First-principles data

Task: estimate the HSE06 result for LiBF4 (Cmcm).
Answer: calculated minimum vertical gap between the valence and conduction bands 11.08 eV, theoretical density 2.43 g cm⁻³ and energy above the lowest-energy combination of other phases 19 meV/atom
As measured, LiBF4 (orthorhombic) has a density of 1.967 g/cm³.

Task: estimate the r²SCAN+U result for CuCoMnF6 (Pc) (remark: the magnetic order is undecided).
Answer: magnetic moment 0.0 μB per atom

Q: What does HSE06 give for CdZrF6 (Fm-3m)?
A: The cell volume per atom is 19 A^3/atom.

Q: What does r²SCAN give for NaBi(SO4)2 (C2/m)?
A: The cell volume per atom is 14 A^3/atom.

Task: estimate the r²SCAN+rVV10 result for Fe2ReO6 (P4_2/mnm).
Answer: theoretical density 6.98 g cm⁻³, energy above the lowest-energy combination of other phases 47 meV/atom and cohesive energy of the solid 5.59 eV per atom

Q: What does HSE06 give for CaNbF7 (Imma)?
A: The calculated minimum vertical gap between the valence and conduction bands is 6.10 eV, the theoretical density is 2.19 g cm⁻³ and the energy above the lowest-energy combination of other phases is 32 meV/atom.

Task: estimate the r²SCAN+U result for Hg2FeWO6 (P-1).
Answer: cell volume per atom 16 A^3/atom

Q: What does GW (G₀W₀@r²SCAN) give for lime (CaO) (start: r²SCAN)?
A: The calculated energy band gap is 6.5 eV.
Experimentally, CaO (Fm-3m) has an optical gap of 6.9 eV (at an unstated temperature).

Task: estimate the r²SCAN result for CsCu3OTe (P3m1).
Answer: magnetic moment 0.0 μB per atom

Q: What does r²SCAN+rVV10 give for BaNi2V2O8 (R-3)?
A: The E_form is -2.4 eV per atom.

Q: What does r²SCAN+rVV10 give for Zn3Al2Sb2Te3 (Imm2)?
A: The cell volume per atom is 29 A^3/atom.

Q: What does PBE give for RhPd5Pt2 (I4/mmm)?
A: The cell volume per atom is 15 A^3/atom.